| Formula | Space group | System | Functional | Remark | Result | expt. |
|---|---|---|---|---|---|---|
| orthorhombic Al₂Ga₂As₃Sb | Amm2 | - | PBEsol | - | mean electron effective mass 0.06 electron masses | - |
| orthorhombic ZnBiP | I2₁2₁2₁ | - | AM05 | - | volume 23.0 Å³ per atom | - |
| RuPtNiSi3 | R3m | - | PET-OMat-S (machine-learned potential) | - | volume 15.0 Å³ per atom | - |
| monoclinic Ag₂CO₃ (silver(I) carbonate) | P2₁/m | - | r²SCAN | without LO-TO splitting | highest zone-center phonon frequency 1515 cm⁻¹ | - |
| tetragonal HfAg | P4/nmm | - | PET-OMAD-S (machine-learned potential) | - | volume 18.8 Å³ per atom | - |
| monoclinic Ba₂ZnO₂Cl₂ | C2/m | - | PBEsol | - | static dielectric constant 12.3 | - |
| tetragonal SrAl₂Se₄ | I422 | - | r²SCAN | - | lowest optical phonon at the zone centre (negative if imaginary) 48.88 cm⁻¹; mean lattice thermal conductivity at 300 K 2.201 W/(m K); lattice thermal conductivity across the c axis at 300 K 1.163 W/(m K); lattice thermal conductivity along the c axis at 300 K 4.279 W/(m K); mean lattice thermal conductivity at 300 K with a single isotope of each element 2.237 W/(m K) | - |
| tetragonal NaInSe₂ | I-42d | - | DSH | - | calculated band gap 3.14 eV | - |
| orthorhombic Ti₃TaNb₂W₃Al₃ | Imm2 | - | HSEsol+SOC | - | volume 16.0 Å³ per atom | - |
| tetragonal LiCuAl₂Se₄ | I-4 | - | PBEsol | - | volume 22.0 Å³ per atom | - |
| cubic CaGa₂O₄ (calcium gallate) | Fd-3m | - | PET-MAD-S 1.6 (machine-learned potential) | - | bulk modulus 160 GPa | - |
| rhombohedral YAuSe₂ | R-3m | - | WC | - | formation energy -1.07 eV per atom | - |
| rhombohedral Ge₅SSe₃Te | R3m | +1% biaxial strain in the (0001) plane, other dimensions held | PBEsol | - | lowest optical phonon at the zone centre (negative if imaginary) 38.76 cm⁻¹ | - |
| MgIrAgAl | F-43m | - | MACE-MPA-0 (machine-learned potential) | - | shear modulus (Hill average) 42.38 GPa; Young's modulus (Hill average) 114.5 GPa; elastic constant C11 157.5 GPa; elastic constant C12 112.5 GPa; elastic constant C44 64.69 GPa; Poisson's ratio (Hill average) 0.350 | - |
| orthorhombic MnFe₂Ga₃ | Cmmm | - | PBEsol+DMFT | - | largest lasting moment of a d shell in the paramagnet 2.701 μB; largest instantaneous moment of a d shell 3.075 μB | - |
| C49 hafnium disilicide | Cmcm | +0.5% biaxial strain in the (010) plane | HSE06 | - | density of states within about 0.2 eV of the Fermi level 0.242 states/eV per atom; energy relative to the unstrained cell 0.838 meV/atom; mean in-plane stress, positive in tension 1.526 GPa | - |
| trigonal AlBN₂ | P3m1 | +4.5% shear strain between [11-20] and [1-100] | BLYP | - | energy relative to the unstrained cell 5.027 meV/atom; shear stress 3.820 GPa | - |
| c-hafnium(IV) nitride | - | +3% uniaxial strain along [110], other dimensions held | r²SCAN | - | lowest optical phonon at the zone centre (negative if imaginary) 81.84 cm⁻¹ | - |
| TiS | P63/mmc | - | PBEsol | - | mean Fermi velocity 2.758 10⁵ m/s | - |
| tetragonal ReAlSn | I4mm | - | r²SCAN | - | lowest optical phonon at the zone centre (negative if imaginary) 153.1 cm⁻¹; mean lattice thermal conductivity at 300 K 18.23 W/(m K); lattice thermal conductivity across the c axis at 300 K 18.86 W/(m K); lattice thermal conductivity along the c axis at 300 K 16.99 W/(m K); mean lattice thermal conductivity at 300 K with a single isotope of each element 19.04 W/(m K) | - |
| tetragonal Cd₂NF | I4₁/amd | - | HSE06 | - | calculated band gap 0.00 eV | Cd2NF (alloy, Fm-3m): optical gap 2.48 eV (298 K, UV-vis diffuse reflectance) |
| ZnN6 | C2 | +1% uniaxial strain along [100] | r²SCAN | - | energy relative to the unstrained cell 0.073 meV/atom; uniaxial stress, positive in tension 0.173 GPa | - |
| rock-salt scandium monoselenide | Fm-3m | - | TPSS | - | volume 20.4 Å³ per atom | volume 20.09 Å³/atom (diffraction) |
| monoclinic Y₄Ge₂Br₃Cl | Cm | - | PET-MAD-S 1.6+D3(BJ) (machine-learned potential) | - | volume 28.1 Å³ per atom | - |